Experiment gives undoped Sb2S3 (orthorhombic, Pnma) a band gap of 1.7 eV (300 K).
Q: What does hybrid DFT (HSE06) give for Sb-site Ni (NiSb) (5-fold site) in stibnite (antimony sulfide) (1 out of 16) (remark: doubtful)?
A: The calculated max. energy gap near E_F is 0.770 eV.

Q: What does BEEF-vdW give for Ti-site Sb (SbTi) in MgZrTiO5 in Cmc21, No. 36 (1 out of 6)?
A: The calculated max. energy gap near E_F is 2.526 eV and the calculated energy separation between the highest filled and lowest empty states is 0.230 eV.

Task: estimate the DD-RSH-CAM result for O-site S (SO) in H4CrO2Cl2 in C2/m, No. 12 (1 out of 6) (remark: not the ground state).
Answer: calculated max. energy gap near E_F 6.708 eV, calculated energy separation between the highest filled and lowest empty states 6.708 eV, total spin magnetic moment of the cell 12 Bohr magnetons and largest atomic spin magnetic moment 3.764 Bohr magnetons

Q: What does N12-SX give for Ba2SnTe3 in P-3m1, No. 164?
A: The calculated max. energy gap near E_F is 1.978 eV and the calculated energy separation between the highest filled and lowest empty states is 1.978 eV.

Q: What does hybrid DFT (HSE06) give for a neutral In vacancy in InAl3AsSb3 in Pm (32-atom cell)?
A: The calculated max. energy gap near E_F is 0.264 eV and the calculated energy separation between the highest filled and lowest empty states is 0.000 eV.

Q: What does HISS give for a neutral native Ge interstitial (Ge(i)) in CaMgGe in P4/nmm, No. 129 (48-atom supercell) (remark: doubtful)?
A: The calculated max. energy gap near E_F is 0.334 eV and the calculated energy separation between the highest filled and lowest empty states is 0.334 eV.

Q: What does B3PW91 give for a neutral missing O atom (VO) (next to 2 In and 1 Sb) in MoIn2SbO8 in Cmmm, No. 65 (24-atom supercell) (remark: not the ground state; doubtful)?
A: The calculated max. energy gap near E_F is 1.305 eV.

In the lab, undoped LaNbO4 (monoclinic fergusonite, C2/c) shows a band gap of 4.35 eV (powder, UV-vis diffuse reflectance).
Task: estimate the RS-DDH result for a neutral missing O atom (VO) (site 1 of 4) in lanthanum niobate in P21, No. 4 (24-atom supercell).
Answer: calculated max. energy gap near E_F 3.248 eV and calculated energy separation between the highest filled and lowest empty states 1.369 eV

Task: estimate the hybrid DFT (HSE06) result for In4GaAlN6 in R3.
Answer: calculated max. energy gap near E_F 1.498 eV and calculated energy separation between the highest filled and lowest empty states 1.498 eV

Task: estimate the DFT-PBEsol result for As-site Ge (GeAs) in monazite-type lanthanum arsenate in P21/c, No. 14 (1 out of 4).
Answer: calculated max. energy gap near E_F 4.075 eV and calculated energy separation between the highest filled and lowest empty states 0.071 eV

Task: estimate the DFT (LDA) result for Rb2CrF5 in P4/mmm, No. 123.
Answer: calculated max. energy gap near E_F 1.361 eV and calculated energy separation between the highest filled and lowest empty states 1.361 eV

Task: estimate the hybrid DFT (HSE06) result for trigonal silver fulminate (AgNCO) in R-3.
Answer: calculated max. energy gap near E_F 4.232 eV and calculated energy separation between the highest filled and lowest empty states 4.232 eV

In experiments on InGaZnO4 (R-3m), the band gap is 3.27 eV (powder, optical gap).
Task: estimate the DFT (LDA) result for IGZO in R3m, No. 160.
Answer: calculated max. energy gap near E_F 1.302 eV and calculated energy separation between the highest filled and lowest empty states 1.302 eV

Task: estimate the HSEsol result for BeZnS2 in Pna21, No. 33.
Answer: calculated max. energy gap near E_F 4.543 eV and calculated energy separation between the highest filled and lowest empty states 4.543 eV

Q: What does hybrid DFT (HSE06) give for a neutral missing Sn atom (VSn) (next to 5 Se and 1 Te) in Sn3Ge3Se5Te in P1, No. 1 (36-atom supercell)?
A: The calculated max. energy gap near E_F is 0.525 eV and the calculated energy separation between the highest filled and lowest empty states is 0.000 eV.

Task: estimate the hybrid DFT (HSE06) result for Se substituting for Cl in CsCdCl2Br in P4/mmm (1 in 12) (remark: doubtful).
Answer: calculated max. energy gap near E_F 1.738 eV